RPBE predicts that Zr3N (P6322, no. 182) (remark: doubtful: it includes the strain energy of another functional's geometry) has an E_form of -0.86 eV per atom.
optB88-vdW predicts that BN (Fmm2, no. 42) (-2.4% biaxial strain in the (010) plane) has an average volume per atom of 8.4 Å³/atom. In the lab, unstrained BN (F-43m) shows a volume of 5.91 Å³/atom (diffraction).
PET-MAD-S 1.6 (machine-learned potential) gives Ge5Si2C3 (Cm, no. 8) a lowest optical-branch frequency at the BZ center (negative for an imaginary mode) of -71.34 cm^-1.
DFT-PBE predicts that Pb2AsTaS6 (C2/m, no. 12) has a mass density of 6.204 g cm⁻³, an avg. NN distance rNN of 2.555 angstrom, an a-axis length of 11.85 angstrom, a unit-cell edge length b of 6.879 angstrom, a lattice parameter c of 7.003 angstrom and a conventional-cell β of 126.0 degrees.
PET-OMat-S (machine-learned potential) gives Zr3HfCN3 (R3m, no. 160) (remark: without LO-TO splitting) a highest Γ-point phonon frequency of 576 cm^-1.
PET-OMAD-S+D3(BJ) (machine-learned potential) predicts that CsI (Fm-3m) has an average volume per atom of 51.7 Å³/atom. As measured, CsI (Pm-3m) has a volume of 47.62 Å³/atom (diffraction).
PBE+rVV10L predicts that CdHF (F-43m) has an average volume per atom of 12.8 Å³/atom.
PBE+D3 predicts that Mg2SnSiN4 (I-4) (+4.5% biaxial strain in the (001) plane, other dimensions held) has a calculated band-gap energy of 1.77 eV.
GFN1-xTB (tight binding) gives beta-tin Ge (I41/amd, no. 141) a D(E) averaged from about 0.2 eV below to about 0.2 eV above EF of 0.407 states/eV per atom, an average vF of 12.69 10⁵ m/s and an energy difference ΔE with respect to the Cmcm phase of 391.1 meV atom⁻¹.
PET-OMat-S (machine-learned potential) gives NiPdGe2 (Pmn21, no. 31) an average volume per atom of 15.2 Å³/atom.
DFT-PBE predicts that SrC2-II (C2/c, no. 15) (-1% uniaxial strain along [001]) has a lowest optical-branch frequency at the BZ center (negative for an imaginary mode) of 55.57 cm^-1, a one-third of the trace of the high-frequency dielectric tensor of 3.536 and a polarization-averaged long-wavelength refractive index of 1.880.
DFT-PBEsol predicts that Cs2SnBr4Cl2 (I4/mmm) (on the lattice of Rb2SnBr4Cl2) has an avg. NN distance rNN of 2.800 angstrom and an avg. NN distance at the Cs site (12 neighbors) of 3.703 angstrom.
DFT-PBE gives Hf5Al2C3 (R-3m) (-2.4% uniaxial strain along [11-20]) a strain energy of 8.906 meV atom⁻¹ and a uniaxial stress (tension positive) of -7.526 GPa.
rev-vdW-DF2 gives Zn3GeO4 (R3m, no. 160) an average volume per atom of 12.5 Å³/atom.
CHGNet 0.3.0 (machine-learned potential) predicts that Ca2Mn2N (P4/mmm) (+1% biaxial strain in the (001) plane) has a strain energy of 0.985 meV atom⁻¹ and an average in-plane normal stress (+ tensile, − compressive) of 0.819 GPa.
PET-OMAD-S (machine-learned potential) gives AlInSb2 (P3m1, no. 156) (-1% uniaxial strain along [11-20]) an average volume per atom of 31.6 Å³/atom.
DFT-PBEsol gives NbP (I41md, no. 109) an a-axis length of 3.319 angstrom, a lattice parameter c of 11.28 angstrom, a mass density of 6.621 g cm⁻³, an avg. NN distance rNN of 2.517 angstrom, a minimum distance from Nb to its nearest neighbors of 2.517 angstrom and a longest Nb–X distance (X = first-shell neighbor) of 2.523 angstrom. Measurements on it find a = 3.331, c = 11.365 Å and a density of 6.5 g/cm³ (tetragonal, 298 K).
DFT-PBE predicts that In5N2Sb3 (I-4m2, no. 119) (-0.8% biaxial strain in the (001) plane) has a D(E) averaged from about 0.2 eV below to about 0.2 eV above EF of 0.395 states/eV per atom, a strain energy of 0.539 meV atom⁻¹ and an average in-plane normal stress (+ tensile, − compressive) of -0.323 GPa.
DFT (LDA) gives MgCdZnO3 (Cm) an average volume per atom of 12.9 Å³/atom.
PET-MAD-S 1.6 (machine-learned potential) predicts that AlB2-type YB2 has a bulk modulus B0 of 138 GPa.
DFT-PBE gives Ti2CGe MAX phase (P63/mmc) a calculated band-gap energy of 0.00 eV. Experimentally, Ti2CGe (P63/mmc) has a band gap of 0 eV (a metal, no gap).
PET-OMAD-S (machine-learned potential) predicts that Zr2MoN3 (P-3m1) (-2% biaxial strain in the (0001) plane) has an average volume per atom of 10.9 Å³/atom.
DFT-r2SCAN gives V4TiSi3 (I4/mcm, no. 140) (+3% biaxial strain in the (001) plane) (remark: doubtful: the average over energy may be far from the value at the Fermi level itself, and can even change the other way) a D(E) averaged from about 0.4 eV below to about 0.4 eV above EF of 0.739 states/eV per atom.
GW (G₀W₀@LDA) gives zinc-blende CdSe (F-43m) a calculated Eg^dir of 1.031 eV. Measurements on it find a band gap of 1.7 eV (zincblende, 300 K).
TPSS gives MnTiS2Br2 (Pmm2) a calculated band-gap energy of 0.00 eV.
DFT (LDA) predicts that ZrPtSe4 (P-3m1) has a D(E) averaged from about 0.2 eV below to about 0.2 eV above EF of 0.189 states/eV per atom.
SevenNet-l3i5 (machine-learned potential) gives AlGa2AsSb2 (P3m1, no. 156) (+1.5% biaxial strain in the (0001) plane, other dimensions held) a strain energy of 3.558 meV atom⁻¹ and an average in-plane normal stress (+ tensile, − compressive) of 1.311 GPa.
revPBE gives Be2CaCS (P3m1, no. 156) a lowest optical-branch frequency at the BZ center (negative for an imaginary mode) of 170.8 cm^-1.
SevenNet-l3i5 (machine-learned potential) predicts that Al4Fe2Be5 (C2/m, no. 12) (-2.4% biaxial strain in the (001) plane) has a strain energy of 10.40 meV atom⁻¹ and an average in-plane normal stress (+ tensile, − compressive) of -6.433 GPa.
DFT-PBE gives Ge5Si3 (Cm, no. 8) (-4.5% biaxial strain in the (001) plane) an a-axis length of 25.94 angstrom, a unit-cell edge length b of 3.803 angstrom, a lattice parameter c of 7.033 angstrom, a mass density of 4.401 g cm⁻³, an avg. NN distance rNN of 2.373 angstrom and a minimum distance from Ge to its nearest neighbors of 2.369 angstrom.
mBJ gives Sn2SSe3 (P3m1, no. 156) (-2.25% biaxial strain in the (0001) plane) an effective mass of electrons of 0.36 m0.
DFT-PBE predicts that Mn2PCl (P-6m2, no. 187) has a maximum local spin moment of 3.571 μ_B.